Computed values

K2PdBr4 [P4/mmm] | r²SCAN+rVV10 | volume 32.6 Å³ per atom [experiment: volume = 33.79 Å³/atom (diffraction)]
monoclinic YCu2S3 [C2/m, monoclinic] | r2SCAN | plasma frequency 2.11 eV | rms Fermi velocity 2.48 ×10⁵ m/s | resistivity times mean free path 30.1 ×10⁻¹⁶ Ω m² | lowest plasma frequency 1.59 eV | highest plasma frequency 2.43 eV | resistivity times mean free path along best axis 25.2 ×10⁻¹⁶ Ω m²